According to PET-OMAD-S (machine-learned potential), Ag3Cu3Sn2 [Pmm2] has a volume of 16.1 Å³ per atom.
At the SevenNet-0 (machine-learned potential) level, K4HI3 [P4/mmm] shows a volume of 43.7 Å³ per atom.
At the MACE-MPA-0 (machine-learned potential) level, gallium(III) sulfide [R-3c] shows a volume of 18.8 Å³ per atom. In experiments on Ga2S3 (Cc), the volume is 21.34 Å³/atom (294 K, diffraction).
According to DFT (PBE), rock-salt germanium monosulfide [Fm-3m] has a volume of 20.1 Å³ per atom. Experiment gives GeS (Pnma) a volume of 20.48 Å³/atom (diffraction).